DFT results

Task: estimate the MS-B86bl result for LaYPt2 (Amm2) (+1.6% biaxial strain in the (001) plane).
Answer: average DOS within approximately ±0.2 eV of the Fermi level 0.657 states/eV per atom, Fermi-surface average of vF 4.699 10⁵ m/s, elastic strain energy 4.344 meV per atom and average in-plane normal stress (+ tensile, − compressive) 1.843 GPa

Task: estimate the PET-OMat-S (machine-learned potential) result for ordered In₀.₂₅Al₀.₇₅P₀.₅As₀.₅ (Pmm2).
Answer: average lattice thermal conductivity at room temperature 22.43 W/m-K and directionally averaged lattice thermal conductivity at room temperature without isotope scattering 22.46 W/m-K

Q: What does r2SCAN give for PtMnSe₄ (P2/m) (remark: not the ground state)?
A: The maximum local spin moment is 3.480 Bohr magnetons.

Task: estimate the mBJ result for MgNiO₂ (Pmmm) (uniaxial strain ε = -4.5% along [001]).
Answer: magnetic moment 0.00 μB/atom

Task: estimate the HSE03 result for Lu₃Sc₃TaO₁₂ (R3).
Answer: V/N 12.1 A^3/atom

Task: estimate the LDA result for B₄CO₄ (I-4).
Answer: calculated minimum vertical band gap 5.594 eV

Task: estimate the LDA result for PtNO₂F₆ (Cmmm) (remark: doubtful: it includes the strain energy of another functional's geometry).
Answer: ΔHf -1.19 eV per atom

Task: estimate the PBEsol result for ordered W₀.₅Mo₀.₅Si₂ (P4/nmm).
Answer: C33 541.6 GPa, C44 208.7 GPa, Poisson's ratio from the Hill-averaged bulk and shear moduli 0.167, vL (polycrystal) 7.708 km s⁻¹, aggregate shear-wave velocity VS 4.872 km s⁻¹ and θD from elastic constants 673.4 K

Q: What does r2SCAN give for Ba₂Fe₂Rh₂BiAs₃ (C2)?
A: The V/N is 22.0 A^3/atom.

Task: estimate the B3LYP+SOC result for ordered Hg₀.₄Zn₀.₆S₀.₄Te₀.₆ (R3m).
Answer: V/N 29.1 A^3/atom

Task: estimate the PBEsol result for LuMoO₄Cl (P-1) (+2% equibiaxial strain in (001), other strain components zero) (remark: without LO-TO splitting).
Answer: ω_max(Γ) 931 cm⁻¹

Q: What does MACE-MPA-0 (machine-learned potential) give for Si₂Ge₃C (Imm2) ((001) plane strained biaxially by +1%) (remark: without LO-TO splitting)?
A: The ω_max(Γ) is 478 cm⁻¹.

Task: estimate the PBEsol result for aluminum diboride (P6/mmm).
Answer: lowest zone-center optical phonon frequency (negative if imaginary) 300.1 cm⁻¹

Task: estimate the LAK result for WIrGe (F-43m).
Answer: ΔHf -0.07 eV per atom

Q: What does r2SCAN+rVV10 give for PdSeO3 (P21/m) (-0.8% biaxial strain in the (001) plane)?
A: The V/N is 14.9 A^3/atom.
In experiments on unstrained PdSeO3 (P21/m), the volume is 15.14 Å³/atom (193 K, diffraction).

Task: estimate the r2SCAN+SOC result for RbAgC₂ (P4/mmm).
Answer: V/N 26.8 A^3/atom

Q: What does PBEsol give for Ba2CuSeO6 (Fm-3m)?
A: The calculated density is 6.872 g/cm3, the mean nearest-neighbour distance is 2.073 Å, the lattice parameter a is 7.916 Å and the average of the 6 shortest interatomic distances from the Cu site is 2.096 Å.

Q: What does r2SCAN+D3(BJ)-ATM give for strontium carbonate (R3m)?
A: The conduction-band effective mass is 0.88 m_0.

Q: What does r2SCAN give for InLa2Zn3Al4 (P-4m2)?
A: The ρab (phonon-limited, 300 K) is 15.04 μΩ-cm, the ρph(300 K) along c is 31.07 μΩ-cm, the λe-ph is 0.226 and the electronic mean free path at room temperature is 15.50 nm.

Task: estimate the r2SCAN+rVV10 result for barium metatantalate (C2/m).
Answer: V/N 15.4 A^3/atom

Q: What does r2SCAN give for Cr2Te3Se (P21)?
A: The ΔHf is -0.37 eV per atom.

Q: What does HSE06 give for Ga₂SbSe₄ (I4/m)?
A: The calculated VBM–CBM gap is 0.00 eV.

Task: estimate the HSE06 result for Ir₇Cu (Fm-3m).
Answer: calculated VBM–CBM gap 0.00 eV

Q: What does HSE06 give for tin monoxide (Pmn2₁) ((001) plane strained biaxially by +2%)?
A: The calculated VBM–CBM gap is 2.20 eV.
In experiments on unstrained SnO (P4/nmm), the band gap is 0.7 eV.